DFT results

crystal & space group & system & functional & remark & result & observed \\
\hline
Po2 Rb2 Zn1 & Ibam & neutral polonium vacancy (V$_{Po}$), 30-atom supercell & DFT-HSE06 & - & calculated largest E$_{g}$ near the Fermi energy 1.556 eV; calculated energy gap between occupied and unoccupied states 1.556 eV & - \\
Mg1 O7 Zn6 & Cm & neutral oxygen vacancy (V$_{O}$) (site 7 of 7), 28-atom supercell & M06-2X & - & calculated largest E$_{g}$ near the Fermi energy 4.964 eV; calculated energy gap between occupied and unoccupied states 4.964 eV & - \\
chalcopyrite copper aluminium disulphide & - & substitutional vanadium impurity at the copper site, 1 in every 10 substituted & DFT-HSE06 & - & calculated largest E$_{g}$ near the Fermi energy 1.170 eV; calculated energy gap between occupied and unoccupied states 1.170 eV; net spin magnetization integrated over the cell 4 μB; maximum spin magnetic moment on a single atom 2.886 μB & undoped CuAlS2 (chalcopyrite, I-42d): band gap 3.5 eV (298 K) \\
orthorhombic perovskite cadmium metastannate & - & substitutional bismuth impurity at the tin site (Bi$_{Sn}$), doped with 12.5% bismuth & DFT-HSE06 & doubtful & calculated largest E$_{g}$ near the Fermi energy 1.542 eV & undoped CdSnO3 (Pnma): optical gap 3.0 eV (at an unstated temperature) \\
disilver carbonate (Ag$_{2}$CO$_{3}$) & P2$_{1}$/m & substitutional magnesium impurity at the silver site (Mg$_{Ag}$), 1 in every 12 substituted & DFT-HSE06 & - & calculated largest E$_{g}$ near the Fermi energy 1.646 eV; calculated energy gap between occupied and unoccupied states 0.000 eV & Ag2CO3 (P21/m): optical gap 2.36 eV (from a Tauc plot for an indirect gap, at an unstated temperature, by diffuse reflectance, on a powder) \\
roquesite (copper indium disulfide) & - & substitutional hafnium impurity at the copper site (Hf$_{Cu}$), 1 in every 8 substituted & PBE0 & doubtful: the cell isn't fully relaxed & calculated largest E$_{g}$ near the Fermi energy 1.090 eV; calculated energy gap between occupied and unoccupied states 0.000 eV; net spin magnetization integrated over the cell 0.750 μB; maximum spin magnetic moment on a single atom 0.371 μB & undoped CuInS2 (chalcopyrite, I-42d): band gap 1.54 eV \\
Mn1 O6 Ti2 Zn1 & R3 & substitutional aluminum impurity at the zinc site (Al$_{Zn}$), 1 in every 4 substituted & DFT-HSE06 & - & calculated largest E$_{g}$ near the Fermi energy 2.588 eV; calculated energy gap between occupied and unoccupied states 0.000 eV; maximum spin magnetic moment on a single atom 4.531 μB & - \\
As2 Cs1 Cu2 Rb3 & Pm & neutral cesium on the rubidium site (Cs$_{Rb}$) (next to 4 As, 2 Cs, 4 Cu and 4 Rb), 32-atom supercell & DFT-HSE06 & - & calculated largest E$_{g}$ near the Fermi energy 1.614 eV; calculated energy gap between occupied and unoccupied states 1.614 eV & - \\
TiSnS2Se2 & P3m1 & neutral Ti vacancy (site 2 of 2), 48-atom cell & HSE06+D3(BJ) & doubtful: the cell, or its vacuum, may be too small for this result & calculated largest E$_{g}$ near the Fermi energy 0.510 eV; calculated energy gap between occupied and unoccupied states 0.510 eV & - \\
Ba2Mn2As2O & C2/m & neutral O vacancy, 28-atom cell & DD-r2SCANH & - & calculated largest E$_{g}$ near the Fermi energy 1.138 eV; calculated energy gap between occupied and unoccupied states 1.138 eV; net spin magnetization integrated over the cell 0.000 μB; maximum spin magnetic moment on a single atom 4.405 μB & - \\
Ca1 F4 Mg1 & C2/c & neutral copper interstitial defect (Cu$_{i}$), 24-atom supercell & SCAN+rVV10 & - & calculated largest E$_{g}$ near the Fermi energy 1.298 eV; calculated energy gap between occupied and unoccupied states 0.591 eV & - \\
ordered Ga$_{0.5}$Al$_{0.5}$N & Cm & - & DFT-PBEsol & - & calculated largest E$_{g}$ near the Fermi energy 2.909 eV; calculated energy gap between occupied and unoccupied states 2.909 eV & - \\
C6 Si5 Sn1 & C222 & substitutional boron impurity at the carbon site (B$_{C}$) (next to 4 Si), 1 in every 12 substituted & DFT-PBEsol & - & calculated largest E$_{g}$ near the Fermi energy 0.937 eV; calculated energy gap between occupied and unoccupied states 0.000 eV & - \\
BaMgBiH & P3m1 & neutral H vacancy, 32-atom cell & evGW0@r2SCAN & - & calculated largest E$_{g}$ near the Fermi energy 0.955 eV; calculated energy gap between occupied and unoccupied states 0.727 eV & - \\
montebrasite (LiHAlPO₅) & - & - & r2SCAN+rVV10 & - & calculated largest E$_{g}$ near the Fermi energy 6.741 eV; calculated energy gap between occupied and unoccupied states 6.741 eV & - \\
In2GaAl3N6 & Pm & - & B3PW91 & - & calculated largest E$_{g}$ near the Fermi energy 2.926 eV; calculated energy gap between occupied and unoccupied states 2.926 eV & - \\
Li3AlGa2O6 & C2/m & neutral Li vacancy (site 2 of 2), 36-atom cell & DFT-HSE06 & - & calculated largest E$_{g}$ near the Fermi energy 5.705 eV; calculated energy gap between occupied and unoccupied states 0.204 eV; net spin magnetization integrated over the cell 1 μB; maximum spin magnetic moment on a single atom 0.164 μB & - \\
ordered PbS$_{0.625}$Se$_{0.375}$ & P1 & substitutional antimony impurity at the lead site (Sb$_{Pb}$) (site 3 of 8), 1 in every 16 substituted & DFT-HSE06 & doubtful: this method may have relaxed the cell to another structure than the given one & calculated largest E$_{g}$ near the Fermi energy 0.882 eV & - \\
α-silver aluminium oxide & - & substitutional yttrium impurity at the silver site (Y$_{Ag}$), 1 in every 7 substituted & DFT-HSE06 & - & calculated largest E$_{g}$ near the Fermi energy 2.263 eV; calculated energy gap between occupied and unoccupied states 0.430 eV & undoped AgAlO2 (3-layer polytype, R-3m): band gap 3.2 eV (powder, diffuse reflectance) \\
Bi2Sb4S2Te7 & P3m1 & - & TPSSh & - & calculated largest E$_{g}$ near the Fermi energy 0.501 eV; calculated energy gap between occupied and unoccupied states 0.501 eV & - \\
Cd3 Hg1 Te8 Zn4 & R3m & substitutional vanadium impurity at the zinc site (site 2 of 4), 1 in every 12 substituted & r2SCAN+D3(BJ)-ATM & - & calculated largest E$_{g}$ near the Fermi energy 0.210 eV; calculated energy gap between occupied and unoccupied states 0.210 eV & - \\
MgTa2O6 & P42/mnm & Na substituting for Mg, 1 in 4 & r2SCAN+D3(BJ) & - & calculated largest E$_{g}$ near the Fermi energy 3.455 eV; calculated energy gap between occupied and unoccupied states 0.000 eV & MgTa2O6 (P42/mnm): optical gap 4.28 eV (at an unstated temperature, from the absorption edge in transmission, on a single crystal) \\
calcium metagermanate perovskite & Pnma & substitutional bismuth impurity at the germanium site (Bi$_{Ge}$), 1 in every 8 substituted & DFT-r2SCAN & - & calculated largest E$_{g}$ near the Fermi energy 1.718 eV; calculated energy gap between occupied and unoccupied states 0.208 eV & - \\
MgSn3Zn2O6 & Cm & neutral Zn vacancy (site 2 of 2), 24-atom cell & SG4 & - & calculated largest E$_{g}$ near the Fermi energy 1.992 eV; calculated energy gap between occupied and unoccupied states 0.000 eV & - \\